B2 HfOs; RPBE; lattice constant a: 3.279 Å; vs measured: a = 3.239 Å (diffraction)
gas-phase reaction Mo(nPr)F5 → MoF5 + nPr; ωB97M(2)//PBE0-D3(BJ); bond dissociation enthalpy at 298 K: 114.6 kJ/mol
the gas-phase dissociative electron attachment e⁻ + CoI(CO) → Co(CO) + I⁻; CCSD(T)//ωB97X-D3(BJ) (remark: not checked against measurements); thermochemical threshold energy at 0 K: 0.47 eV
bond-breaking step BH3* → BH2* + hydrogen adatom on molybdenum (110) with a preadsorbed (CH3)3CN density of 2.9 nm⁻², lateral cell area: 1.75 nm²; r²SCAN+rVV10//rev-vdW-DF2 (remark: not checked against measurements); reaction energy (each species adsorbed separately): -0.35 eV
zinc-blende GaP [F-43m], vacancy of Ga next to a vacancy of P, charge -1, spin 1/2, about Cs symmetry, nucleus: Ga with 4 P at 2.36 to 2.38 Å, 3.73 Å from the atom with the most spin, mean of 2 alike; r²SCAN on HSE06 geometries (remark: this charge is never the stable one; the isotropic part lacks core polarization; in a test radical the isotropic part was over 25% off the all-electron value); isotropic ⁶⁹Ga hyperfine coupling a: 40.4 MHz; axial ⁶⁹Ga hyperfine coupling b (A∥ = a + 2b): 2.18 MHz
acac* + H2O* → Hacac* + OH* on Ru(10-11), Hacac: acetylacetone (enol), acac: acetylacetonate; harmonic transition-state theory on RPBE//rev-vdW-DF2 (remark: the saddle is mainly another motion than the bond's breaking); log10 of the forward rate constant in s⁻¹ (200 °C, per site at unit coverages): 5.6; log10 of the forward rate constant in s⁻¹ (300 °C, per site at unit coverages): 6.6; log10 of the forward rate constant in s⁻¹ (400 °C, per site at unit coverages): 7.4; log10 of the backward rate constant in s⁻¹ (300 °C, per site at unit coverages): 9.5
reaction Al(N(CH3)2)(Cp)* → Al(Cp)* + N(CH3)2* on Al-terminated Al3Ti(110); r²SCAN+rVV10//rev-vdW-DF2 (remark: this method puts whole depositions too far uphill); reaction energy (each species adsorbed separately): 0.15 eV
In on As's site near the interface of Al2O3 on In-terminated InAs(001), 5.1 Å into the InAs from interface 1, the upper cation-terminated (001) face of InAs against Al2O3, at a site bonded to 4 In, Fermi level at the VBM of InAs, against tetragonal In and grey As; HISS (remark: one site in one model; a hybrid's energy for a metal is a doubtful reference; not checked against measurements); formation energy (charge -1): 3.16 eV; formation energy (charge -2): 4.20 eV
the reaction SiF3N(CH3)2* → N(CH3)2* + SiF3* on Co/Si-terminated CoSi(100); harmonic transition-state theory on rev-vdW-DF2 (remark: this method missed its lab check on barriers; the saddle is mainly another motion than the bond's breaking); log10 of the forward rate constant in s⁻¹ (200 °C): 6.9; log10 of the forward rate constant in s⁻¹ (300 °C): 7.8; log10 of the forward rate constant in s⁻¹ (400 °C): 8.5; log10 of the reaction probability per collision from the gas (300 °C): -3.1
Cl substituting for Si at the (211) twin boundary in C11b MoSi2, one solute per 0.85 nm² of boundary area; DFT (PBEsol) (remark: not checked against measurements); Rice-Wang change in the work of separation per solute atom (negative if embrittling) (solute left where the cleavage finds it): -2.38 eV
gaseous FeCpCl(CO), name: carbonylchloro(cyclopentadienyl)iron; ωB97M-V//ωB97X-D3(BJ) (remark: the singlet is spin-contaminated, so the true gap may differ much; a ground state's spin is unsure); electronic energy of the singlet relative to the triplet: 0.30 eV
gas-phase elimination of an atomic hydrogen anion from ScHCl2⁻ to leave ScCl2; ωB97M-V//ωB97X-D3(BJ) (remark: not checked against measurements); dissociation energy at 0 K: 3.79 eV
bare TiN(100), O atom (in ClMoO2; bonded to Mo, and to Ti of the surface; one of 2 alike) of the adsorbed product of the step MoO2Cl2 → MoO2Cl* + Cl*, coverage 0.86 per nm²; RPBE ΔSCF on r²SCAN+rVV10 geometries (remark: its lab check passed, but had no case like this; the product may have lower forms); core-level O 1s binding energy (from the Fermi level, calibrated to one measured line): 530.03 eV
Mn adatom on free-standing 1H-WSe2 monolayer with a W monovacancy; RPBE on r²SCAN+rVV10 geometries (remark: the same calculation in r2SCAN+rVV10 missed its lab check); binding energy (at its deepest site, against the free atom, positive if bound): 7.12 eV; energy relative to the free atom (at the transition state for passing through): -6.93 eV; energy relative to an adatom on the pristine sheet (at its deepest site): -7.20 eV; energy relative to an adatom on the pristine sheet (at the transition state for passing through): -7.02 eV
neutral Tc atom interacting with a neutral Os atom in vacuum, for the lowest-energy unrestricted determinant found; scalar-relativistic r²SCAN; expectation value of S² (0.8 Å apart): 4.08; expectation value of S² (0.9 Å apart): 3.82; expectation value of S² (1 Å apart): 3.79; expectation value of S² (1.1 Å apart): 3.78; expectation value of S² (1.2 Å apart): 3.76; expectation value of S² (1.3 Å apart): 3.76
Ir(EtCp) adsorbed on Si-terminated IrSi(011) (axes b < a < c); rev-vdW-DF2; shortest bond from adsorbate Ir to surface Si: 2.34 Å; shortest bond from adsorbate Ir to surface Ir: 2.79 Å; longest C-C bond length within the adsorbate: 1.53 Å; longest Ir-C bond length within the adsorbate: 2.25 Å
oxygen vacancy (V_O) close to the interface between amorphous SiO2 and amorphous InGaZnO4 (model 2), 2.3 Å from interface 1 in a-InGaZnO4, coordinated by 1 Ga, 1 In and 1 Zn; HSE06 hybrid DFT (remark: one site in one model; shallow levels aren't counted; the defect moves or rebonds away from this site; a lower structure may be missing); stable charge across the gap of amorphous InGaZnO4: 2 e
P-4m2 Si3Ge doped with 1.5×10²¹ cm⁻³ In (4.17% of the Si sites), ordered alloy, periodic array of neutral dopants, site beside 2 Si and 2 Ge, at the undoped r2SCAN lattice, a competing form, moved to the site beside 4 Si, site symmetry -42m; r2SCAN meta-GGA (remark: not checked against measurements); energy relative to the preferred form with site symmetry mm2: 0.17 eV; mean nearest-neighbor distance of In: 2.519 Å; displacement of In from the lattice site: 0.00 Å
surface decomposition of CH3CH* to CH3C* + H* on the Si termination of Mo5Si3(110); RPBE//rev-vdW-DF2; activation barrier from the adsorbed reactant: 0.62 eV
an isolated pair of neutral P and Y atoms, lowest electronic state found, head-on collision, by centre-of-mass energy; scalar-relativistic MP2 (remark: not checked against measurements); distance of closest approach (at 1 eV): 1.826 Å; distance of closest approach (at 3 eV): 1.744 Å; distance of closest approach (at 10 eV): 1.554 Å; distance of closest approach (at 100 eV): 1.037 Å; distance of closest approach (at 300 eV): 0.770 Å; distance of closest approach (at 1000 eV): 0.524 Å
clean (0001)-oriented α-Al2O3 surface, Cl atom (bonded to Al of the surface; one of 3 alike) of reacted PCl3 (split into P (on O) and 3 × Cl (on Al)), surface coverage 0.73 nm⁻²; HSE06 ΔSCF on r²SCAN+rVV10 geometries (remark: its lab check passed, but had no case like this; other products may be lower); core-level Cl 2p3/2 binding energy (from the vacuum level of the adsorbate-free surface, calibrated to one measured line): 203.37 eV
one-electron reduction of [Mo(OH)3(H2O)3]⁺ to [Mo(OH)3(H2O)3] in aqueous solution; r²SCAN-D4/SMD//B3LYP-D4 with no outer waters and a literature proton hydration energy (remark: the same calculation in ωB97M-V/SMD missed its lab check; the method's mean absolute error on like measurements is 0.26 V); standard reduction potential vs SHE: -0.96 V
neutral Ga atom interacting with a neutral Hf atom in vacuum, b = 0 trajectory on the lowest electronic state found, as a function of relative translational energy; scalar-relativistic LDA (remark: not checked against measurements; lacks spin-orbit coupling, which matters here); distance of closest approach (at 1 eV): 1.910 Å; distance of closest approach (at 3 eV): 1.807 Å; distance of closest approach (at 10 eV): 1.604 Å; distance of closest approach (at 30 eV): 1.372 Å; distance of closest approach (at 100 eV): 1.107 Å
H-terminated Si(100)-(2×1), one H per surface dimer atom, reaction Si-H* + BuSH → Si-SBu* + H2 (BuSH = butanethiol), slab cell with a surface area of 1.18 nm²; HSE06-D3(BJ)//r²SCAN+rVV10 (remark: not checked against measurements); reaction energy (from the separated reactants to the adsorbed products): -0.84 eV; reaction energy (from the separated reactants to the separated products): -0.82 eV
gas-phase EI fragmentation pathway CH3F + e⁻ → CH2F + H⁺ + 2e⁻; r²SCAN-D4//ωB97X-D3(BJ); thermochemical threshold energy at 0 K: 17.67 eV
the reaction Rh(Me-amd)* → Rh* + Me-amd* on Rh(111), Me-amd: N,N'-dimethylacetamidinate; optB88-vdW//rev-vdW-DF2 (remark: this method puts whole depositions too far uphill); reaction energy (each species adsorbed separately): 0.03 eV
Al single atom on pristine 1H-phase MoTe2 monolayer, free-standing, transition-state structure for through-plane migration across the sheet; r²SCAN+rVV10; deformation energy of the sheet: 2.97 eV
Ruddlesden-Popper Sr3Ti2O7 in which La occupies 2 of the Sr sites and Sc occupies 2 of the Ti sites in each 2-formula-unit cell, lowest arrangement found, stress-free, space group P-1, the ideal Ruddlesden-Popper cell's axes a ≤ b, single domain at 0 K and fixed strain; r²SCAN+rVV10 with PBEsol's Born charges and ε∞ (remark: this method missed its lab check; a very soft mode makes the permittivity uncertain along one axis); lowest principal static permittivity: 27.3; middle principal static permittivity: 32.3; highest principal static permittivity: 76.8
(0001) face of alpha-quartz SiO2 bearing 9.7 geminal silanols per square nanometer, etch step (*O)2SiF2 + HCl(g) + H2O(g) → (*O)SiClF2 + *OH + H2O(g) (HCl breaking the Si-O back bond, with H2O as the proton's relay), 1.44 nm² slab model; r²SCAN+rVV10 (remark: not checked against measurements; a better way to the gas may need less); desorption energy of the gaseous product: 0.63 eV
amorphous InGaZnO4 quenched at 270 K/ps, Zn atom (bonded to 4 O; 3.23 Å from the defect) at an O vacancy (charge +2; the missing O was bonded to 1 In, 1 Ga and 2 Zn; nearest metals In at 2.4 Å, Zn at 2.4 Å, Ga at 2.6 Å, Zn at 3.0 Å and Zn at 3.2 Å); r2SCAN meta-GGA (remark: not checked against measurements; a learned potential made the glass; without the cell's charged background, about 0.2 eV higher per unit of positive charge; with the core hole its sign may differ); initial-state Zn 1s binding-energy shift (relative to its element's mean in the defect-free film): 0.23 eV; initial-state Zn 1s binding-energy shift (relative to the same atom without the defect): 0.34 eV
the gas-phase reaction InMe2Et → InHMe2 + C2H4; CCSD(T)//PBE0-D3(BJ) (remark: not checked against measurements); activation enthalpy at 298 K (one step): 150.7 kJ/mol
perovskite modification of LaScO3, P21/c film in (111) orientation, strained +2% along both in-plane directions, a ≤ b ≤ c in the pseudocubic basis; PBEsol on r²SCAN+rVV10 geometries (remark: this method missed its lab check); optical permittivity along a: 5.12; optical permittivity along b: 5.12; optical permittivity along c: 4.97